Computed values

With non-SCC DFTB+LJ (tight binding), we obtain for a 2D slab of MoS<sub>2</sub> (molybdenum disulphide) (under an in-plane biaxial strain of +2.4%) a lowest Γ-point phonon frequency excluding acoustic modes (imaginary reported as negative) of 479.5 cm⁻¹.

With MACE-MPA-0 (machine-learned potential), we obtain for MnTe (manganese(II) telluride) (P6<sub>3</sub>/mmc, no. 194) (+2% strain applied along the [11-20] axis) (remark: not the ground state) an average volume per atom of 24 Å3/atom. In the lab, unstrained MnTe (Fm-3m) shows a volume of 26.73 Å³/atom (diffraction).

Calculations on Au<sub>2</sub>SrSnO<sub>4</sub> (P-3m1, no. 164) with DFT (LDA) (remark: doubtful) yield an average nearest-neighbor distance ⟨d<sub>NN</sub>⟩ of 2.055 angstrom, a unit-cell parameter a of 3.505 angstrom and a c lattice constant of 12.30 angstrom.

Calculations on BN (F-43m) with r2SCAN+D3(BJ) yield a harmonic mean of the directional hole effective masses of 0.503 m_e.

Calculations on BiTaO<sub>4</sub> (bismuth tantalate) (C2/c, no. 15) with PW91 yield an energy per atom referenced to the Cmmm structure of -159.0 meV per atom.

Calculations on W<sub>5</sub>Nb (Cmmm, no. 65) with MACE-MPA-0 (machine-learned potential) yield a lowest Γ-point phonon frequency excluding acoustic modes (imaginary reported as negative) of 58.84 cm⁻¹.

With DFT-r2SCAN, we obtain for HgZnSb (P4/nmm, no. 129) a theoretical band gap of 0.0 eV.

With PBEsol+D3, we obtain for Bi<sub>2</sub>S<sub>3</sub> (bismuth(III) sulfide) (C2/m, no. 12) (remark: doubtful: it includes the strain energy of another functional's geometry) an enthalpy of formation of -0.5 eV/atom. Measurements on Bi2S3 (orthorhombic, Pnma) find a formation enthalpy of -143.1 kJ/mol (298 K).

Calculations on ordered PbHf<sub>0.5</sub>Ti<sub>0.5</sub>O<sub>3</sub> (P4mm, no. 99) with DFT-PBE yield a harmonic mean of the directional hole effective masses of 0.552 m_e.

With optB86b-vdW, we obtain for IrCu<sub>5</sub> (R-3m, no. 166) (at 3 gigapascals) a D(E) averaged from about 0.2 eV below to about 0.2 eV above E<sub>F</sub> of 0.591 states/eV per atom.

Calculations on Mo2S3Se (P3m1) (+1% uniaxial strain along [1-100]) with GFN1-xTB (tight binding) (remark: doubtful: it relaxed to a cell whose proportions differ from the given one's by over 8%) yield a theoretical lowest direct bandgap of 0.900 eV.

Calculations on Eu<sub>2</sub>SrGe<sub>3</sub>O<sub>9</sub> (C2/c, no. 15) with PBE+U yield an enthalpy of formation of -2.7 eV/atom.